Simulation summary

Q: What does r2SCAN give for LaAg4In3(SeO4)8 (C2/m)?
A: The volume is 15.1 Å³ per atom.

Q: What does r2SCAN give for Ta₄NbRh (Cmmm, #65)?
A: The volume is 17.1 Å³ per atom.

Q: What does r2SCAN give for Nb6ReAu (Pm-3)?
A: The volume is 17.5 Å³ per atom.

Task: estimate the r2SCAN+rVV10 result for chalcopyrite silver aluminium telluride.
Answer: volume 30.3 Å³ per atom
In the lab, it shows a volume of 29.31 Å³/atom (diffraction).

Q: What does r2SCAN+rVV10 give for Sc₈Se₃S₄ (C2/m, #12)?
A: The volume is 19.5 Å³ per atom.

Q: What does r2SCAN give for Zr₂NbC₃ (Pnma, #62)?
A: The volume is 12.4 Å³ per atom.

Task: estimate the HSE06 result for Al10Sn2O19 (Cmc21).
Answer: volume 11.7 Å³ per atom

Task: estimate the r2SCAN result for antifluorite dimagnesium carbide.
Answer: volume 13.3 Å³ per atom

Q: What does r2SCAN+rVV10 give for Zr₃NiO (Cmcm, #63)?
A: The volume is 15.9 Å³ per atom.

Q: What does r2SCAN give for PuPd7 (Fm-3m)?
A: The volume is 16.1 Å³ per atom.

Task: estimate the r2SCAN+rVV10 result for YWB₄ (Pbam, #55) (no spin).
Answer: volume 10.6 Å³ per atom

Q: What does r2SCAN give for Nb₂PdIn (I4/mmm, #139)?
A: The volume is 17.6 Å³ per atom.

Task: estimate the r2SCAN result for trirutile nickel antimonate.
Answer: volume 11.1 Å³ per atom

Task: estimate the r2SCANh result for MgGa₂SiAs₄ (I4̄2m, #121).
Answer: volume 23.0 Å³ per atom

Task: estimate the r2SCAN result for RhAlSi (P21/m).
Answer: volume 15.5 Å³ per atom

Q: What does r2SCAN give for YInN₂ (Pmma, #51)?
A: The volume is 15.9 Å³ per atom.

Q: What does r2SCAN0 give for Ca23CrHf4O32 (P2/m)?
A: The volume is 14.2 Å³ per atom.

Task: estimate the r2SCAN+rVV10 result for Cs₂Au₃Bi₅ (Ibam, #72).
Answer: volume 31.6 Å³ per atom

Q: What does PBE0 give for MgBeTe₂ (I4̄2d, #122)?
A: The volume is 27.5 Å³ per atom.

Q: What does r2SCAN give for Ag₂Au₂Zn (C2/c, #15)?
A: The volume is 16.7 Å³ per atom.

Task: estimate the r2SCAN+rVV10 result for TbSeBr (Pmmn, #59).
Answer: volume 30.8 Å³ per atom

Task: estimate the r2SCAN+rVV10 result for Y₃ZrO₆ (R3̄, #148).
Answer: volume 14.4 Å³ per atom

Q: What does HSE06 give for CuHg2GaS4 (I-4)?
A: The volume is 22.1 Å³ per atom.

Task: estimate the r2SCAN result for Ta18Al6C13 (P-62m) (no spin).
Answer: volume 13.0 Å³ per atom

Task: estimate the r2SCAN result for Sc₂AlH₂ (I4/mmm, #139).
Answer: volume 13.3 Å³ per atom

Task: estimate the r2SCAN result for FeZn₇ (Pm3̄, #200).
Answer: volume 14.3 Å³ per atom

Q: What does r2SCAN+rVV10 give for rocksalt lanthanum antimonide (Fm3̄m, #225)?
A: The volume is 34.8 Å³ per atom.
Experimentally, it has a volume of 34.35 Å³/atom (diffraction).

Task: estimate the r2SCAN result for Hg₃Te₂Se (Cc, #9).
Answer: volume 33.4 Å³ per atom

Q: What does r2SCAN give for SrLaNiRuO₆ (Cm, #8)?
A: The volume is 12.1 Å³ per atom.

Q: What does r2SCAN+rVV10 give for tellurium dioxide (P2₁2₁2₁, #19)?
A: The volume is 15.1 Å³ per atom.
As measured, it has a volume of 15.23 Å³/atom (diffraction).

Task: estimate the PBEsol result for Sc₂InN (P6₃/mmc, #194).
Answer: volume 16.7 Å³ per atom

Q: What does r2SCAN give for Mg₃Ag₆Ga (P2₁/m, #11)?
A: The volume is 17.5 Å³ per atom.